crystal & symmetry & system & method & remark & calculated bandgap [eV] & experimental value \\
\hline
As1 Rb1 S2 & Cc, no. 9 & -1% biaxial strain parallel to (010) & SCAN+rVV10 & - & 2.12 & - \\
strontium germanate (SrGeO$_{3}$) & Pm$\bar{3}$m, no. 221 & external pressure of 10 GPa & DFT (PBEsol) & - & 0.86 & SrGeO3 (cubic perovskite, Pm-3m) at ambient pressure: band gap = 2.7 eV \\
Al6 Y2 Zr1 & P6/mmm, no. 191 & lattice fixed to that of Sc$_{2}$ZrAl$_{6}$ & hybrid DFT (HSE06) & - & 0.00 & - \\
O2 Rb1 Sb1 & C2/c, no. 15 & lattice fixed to that of CsSbO$_{2}$ & revPBE0 & - & 4.06 & - \\
Cd1 I1 Na1 Te1 & R3m, no. 160 & - & DFT (r2SCAN) & - & 1.62 & - \\
NiCu2Sn4 & C2/m & - & DFT (PBEsol) & - & 0.00 & - \\
Hg1 Pb1 Se2 & P$\bar{4}$m2, no. 115 & - & M11 & - & 4.63 & - \\
Cd3 Hg1 S2 Se2 & Pmm2, no. 25 & - & GW (G0W0 from r²SCAN) & - & 1.07 & - \\
aluminum antimonide (AlSb) & F$\bar{4}$3m, no. 216 & - & DFT (r2SCAN) & - & 1.49 & band gap = 1.58 eV (sphalerite, 300 K, indirect) \\
SnHf2SiO8 & C2/m & - & TASK & - & 3.48 & - \\
BaZrO3 & R-3c & - & hybrid DFT (HSE06) & doubtful & 4.72 & BaZrO3 (cubic perovskite, Pm-3m): band gap = 5.3 eV \\
Ge3 Si5 V2 W2 & P4mm, no. 99 & - & hybrid DFT (HSE06) & - & 0.00 & - \\
Pb2 Se1 Sn1 Te3 Zn1 & Pm, no. 6 & - & hybrid DFT (HSE06) & - & 0.69 & - \\
In1 S1 Se1 Y1 & R3m, no. 160 & - & HISS & - & 1.41 & - \\
Al5 N2 P3 & R3m, no. 160 & -2.4% strain along the [11$\bar{2}$0] axis, no transverse cell relaxation & DFT (PBEsol) & - & 0.00 & - \\
Cu1 V5 & Cmmm, no. 65 & - & vdW-DF-cx & - & 0.00 & - \\